DFT results

| crystal | symmetry | system | method | remark | result | measured |
|---|---|---|---|---|---|---|
| Sr₃GeH₂ | Cmcm, #63 | lattice fixed to that of Sr₃PbH₂ | HSE06 | - | average distance from each atom to its closest neighbor 2.622 Å; average distance from the Ge site to its 8 nearest neighbors 3.567 Å | - |
| GeZr3O8 | P-4m2 | - | LDA | - | calculated Eg 1.0 eV | - |
| Pd₃PtGe₂ | P6̄m2, #187 | - | PBEsol+SOC | - | DOS within ~0.2 eV of EF 0.501 states/eV per atom | - |
| ZrPbSi₂O₇ | C2, #5 | lattice fixed to that of CaZrSi₂O₇ | DD-r²SCANH | - | calculated minimum direct energy gap 5.973 eV | - |
| Pt₄Ti₂HfSb₄ | Aem2, #39 | - | PET-OMat-S (machine-learned potential) | - | enthalpy of formation -0.8 eV atom⁻¹ | - |
| Al₃Ni₅ | P3m1, #156 | spin-unpolarized | LDA | doubtful: it includes the strain energy of another functional's geometry | relative energy E_rel (FM-initialized state taken as zero) 7.59 meV per Ni atom | - |
| LaAuAg | I4mm | - | HISS | - | DOS within ~0.2 eV of EF 0.372 states/eV per atom; mean Fermi velocity ⟨vF⟩ 7.455 10⁵ m/s | - |
| ZnLiNaO₂ | P3m1, #156 | -1.2% uniaxial strain parallel to [0001] | HSEsol | - | calculated minimum direct energy gap 3.291 eV; directional harmonic mean hole mass ⟨1/mh*⟩⁻¹ 1.176 mₑ | - |
| RuY₂LiO₆ | C2/m, #12 | - | PBEsol | - | net magnetic moment μ 0.3 μB per atom | - |
| ordered PbS₀.₇₅Te₀.₂₅ | Amm2, #38 | - | HSE06 | - | calculated Eg 0.9 eV | - |
| PdSiSe | Pca21 | - | PBEsol | - | average volume per atom 17 A^3/atom | - |
| Ni₅Os₄ | I4/mmm, #139 | - | LDA (VWN) | - | DOS within ~0.2 eV of EF 1.212 states/eV per atom | - |
| PtSnS₄ | P4̄m2, #115 | - | PET-OMat-S (machine-learned potential) | - | arithmetic mean of the Voigt and Reuss shear moduli 27.83 GPa; modulus of elasticity (Hill average) 69.05 GPa; maximum phonon frequency at Γ (simulation cell) 340.9 cm⁻¹; energy relative to the Imma ordering 3.060 meV atom⁻¹; Poisson's ratio (Voigt–Reuss–Hill average) 0.240; polycrystalline longitudinal elastic wave velocity vl 3.896 km s⁻¹ | - |
| C₆H₁₆O₁₄ | P1̄, #2 | under 2 GPa pressure | rVV10 | - | me* 0.67 mₑ | - |
| Ti₅Se₄ | I4/m, #87 | - | r2SCAN | - | average volume per atom 18 A^3/atom | - |
| EuLiGe₂ | Pnma, #62 | - | PBE+U | - | average volume per atom 23 A^3/atom | volume = 22.07 Å³/atom (200 K, diffraction) |
| V₂NbGe₆ | C222, #21 | - | optB88-vdW | - | DOS within ~0.2 eV of EF 0.561 states/eV per atom | - |
| C₁₀H₁₆N₂Se₂ | P1̄, #2 | under 1 GPa pressure | HSE06+D3 | - | cell length a 5.716 Å; b 7.790 Å; lattice constant c 7.074 Å; density 1.831 g/cm^3; average distance from each atom to its closest neighbor 1.154 Å; average distance from the Se site to its first coordination shell 1.899 Å | - |
| RuNiF₆ | P312, #149 | - | r2SCAN | - | net magnetic moment μ 0.5 μB per atom | - |
| Ga₃AuSc₃Ge₂ | P6̄2m, #189 | lattice fixed to that of Sc₃NiGa₃Ge₂ | WC | - | calculated Eg 0.0 eV | - |
| KScRu2O6 | P4/mmm | at 3 GPa | AM05 | - | average volume per atom 11 A^3/atom | - |
| ordered Hf₀.₅Ti₀.₅Zr₂Si₂ | P4/m, #83 | - | WC | - | DOS within ~0.2 eV of EF 0.900 states/eV per atom | - |
| CuIr | Pm3̄m, #221 | - | optB88-vdW | - | DOS within ~0.2 eV of EF 1.551 states/eV per atom; mean Fermi velocity ⟨vF⟩ 3.262 10⁵ m/s; spin polarization ratio near the Fermi energy -5.60 %; maximum spin magnetic moment on a single atom 0.502 Bohr magnetons | - |
| hcp Mg | P6₃/mmc, #194 | - | r2SCAN | doubtful | DOS within ~0.2 eV of EF 0.338 states/eV per atom | - |
| ZnCdCaSe₃ | Imm2, #44 | - | HSE06 | - | calculated Eg 2.3 eV | - |
| ordered Hf₀.₅Zr₀.₅CoAuZn | P4̄m2, #115 | - | PBEsol | - | density 12.29 g/cm^3; average distance from each atom to its closest neighbor 2.713 Å; cell length a 4.516 Å; lattice constant c 6.045 Å; average distance from the Au site to its 8 nearest neighbors 2.717 Å | - |
| Rh₃Ta | P6₃/mmc, #194 | - | MACE-MPA-0 (machine-learned potential) | - | average volume per atom 15 A^3/atom | Rh3Ta (Pm-3m): volume = 14.38 Å³/atom (diffraction) |
| NbC2 | P6/mmm | on the lattice of NbB2 | HSE06 | - | calculated Eg 0.0 eV | - |
| AuSe | C2/c, #15 | - | WC | - | DOS within ~0.4 eV of EF 0.278 states/eV per atom | - |
| SnCdAg₂Te₄ | I4̄2m, #121 | +1% uniaxial strain parallel to [001] | r2SCAN | - | strong-absorption onset (α = 10 μm⁻¹) 1.148 eV; 589 nm reflectivity 25.97 %; real part of the complex refractive index at 589 nm 2.875; extinction coefficient k at 589 nm 0.720; real part of the complex refractive index at 193 nm 1.524; extinction coefficient k at 193 nm 2.090 | - |
| ordered TiFeCoAl₀.₅Ga₀.₅ | P4̄m2, #115 | - | PBEsol | - | lowest optical phonon frequency at Γ (imaginary shown as negative) 182.4 cm⁻¹ | - |
| K₆H₂ClF₃ | Cm, #8 | - | PBEsol | - | low-frequency dielectric constant 8 | - |